First-principles data

With HSE06@PBE, we obtain for zinc-blende SiGe (F-43m) (+1.6% biaxial strain in the (001) plane, other dimensions held) a theoretical bandgap of 0.95 eV. In experiments on Si0.5Ge0.5 (alloy, amorphous), the optical gap is 1.43 eV (film, hydrogenated a-Si,Ge:H, about 50 at.% Ge, magnetron sputtered, Tauc plot).

With GGA-PBEsol, we obtain for rhombohedral GaInN2 (R-3m) (-1.2% equibiaxial strain in (0001)) a theoretical minimum vertical band gap of 0.674 eV. In experiments on In0.5Ga0.5N (alloy, wurtzite, P63mc), the band gap is 1.75 eV (film, 295 K, optical absorption).

Calculations on trigonal Al4Te2SeS (P3m1) (at 0.5 gigapascals) with PBE+D3(BJ) yield a min. optical phonon freq. at Γ (imag. as negative) of 26.11 cm-1.

With MACE-MPA-0 (machine-learned potential), we obtain for Mo7CrN8 (Pmm2) a V/N of 9.8 Å^3/atom.

Calculations on TaNbC2 (P-6) with PET-OMAD-S (machine-learned potential) yield a min. optical phonon freq. at Γ (imag. as negative) of 109.7 cm-1.

Calculations on hexagonal KHfAsCl2 (P-6m2) with GGA-PBE yield a V/N of 30.7 Å^3/atom.

Calculations on Sn2S3Se (P3m1) (+1% biaxial strain in the (0001) plane) with PBE+D3(BJ) (remark: doubtful) yield a hole effective mass mh* harmonically averaged over directions of 1.203 m₀.

Calculations on hexagonal carbon dioxide (P6_222) with r²SCAN yield a V/N of 8.0 Å^3/atom. In experiments on CO2 (Pa-3), the volume is 14.82 Å³/atom (150 K, diffraction).

Calculations on monoclinic Mg3Cd4HgS8 (Pm) with LDA yield a V/N of 23.3 Å^3/atom.

Calculations on rhombohedral magnesium silicon nitride (R3m) (+1.5% equibiaxial strain in (0001)) with AM05 (remark: doubtful) yield a hole effective mass mh* harmonically averaged over directions of 0.840 m₀.

With LAK, we obtain for NiAs-type MnSb (P63/mmc) a density of states within about 0.2 eV of the Fermi energy of 0.397 states/eV per atom, an average Fermi velocity of 6.079 10⁵ m/s, a spin polarization near the Fermi level of 5.68 % and a maximum local spin moment of 3.719 μB. As measured, it has an ordered moment of 3.3 μB (NiAs type, powder, for Mn, 293 K, magnetic form factor extrapolated to zero scattering vector, neutron diffraction).

With GGA-PBEsol, we obtain for cubic Tl3CeF6 (Fm-3m) (at 2 gigapascals) a maximum local spin moment of 0.636 μB.

With GGA-PBEsol, we obtain for KTiS2 (R-3m) a theoretical bandgap of 0.00 eV.

With GGA-PBE, we obtain for Pb2SnTiO6 (P4/mmm) (remark: without LO-TO splitting) a highest phonon wavenumber at q = 0 (without LO–TO splitting) of 697 cm-1.

With r2SCAN+D3(BJ), we obtain for romarchite (tin monoxide) (+2% (001) biaxial strain, out-of-plane dimension fixed) (remark: doubtful) an energy relative to the unstrained structure of 7.681 meV/atom.

Calculations on NaWOH3 (P-1) with GGA-PBEsol (remark: doubtful: it includes the strain energy of another functional's geometry) yield a formation energy from the elements of -0.43 eV atom⁻¹.

Calculations on trigonal HfTaNb2N4 (P3m1) with LDA (remark: doubtful: it includes the strain energy of another functional's geometry) yield a formation energy from the elements of -1.90 eV atom⁻¹.

Calculations on tetragonal beryllium selenate (I-4) with GGA-PBEsol (remark: without LO-TO splitting) yield a highest phonon wavenumber at q = 0 (without LO–TO splitting) of 872 cm-1.

With LDA, we obtain for Li3PS2Se2 (P-421m) (Cmm2 order with 29% unlike pairs) (remark: doubtful: the cells may differ in a second way, such as a distortion that only some of them made, so their differences needn't come from the stated change) a V/N of 19.8 Å^3/atom.

Calculations on tetragonal ScHf3Al12 (P4mm) with SevenNet-l3i5 (machine-learned potential) yield a bulk modulus K of 99 GPa.

With GGA-PBEsol, we obtain for trigonal CuZnO2 (P3m1) a V/N of 11.5 Å^3/atom.

With PBE0@PBE, we obtain for rhombohedral CsBiO2 (R-3m) a theoretical minimum vertical band gap of 3.240 eV.

With PBE+U, we obtain for tetragonal AgCuMnF6 (P4_2nm) a maximum local spin moment of 4.370 μB.

Calculations on LaAg2 (Imma) (on the lattice of LaZn2) with r²SCAN yield an avg. NN distance rNN of 2.811 Å and a mean Ag-site bond distance (CN = 4) of 2.701 Å.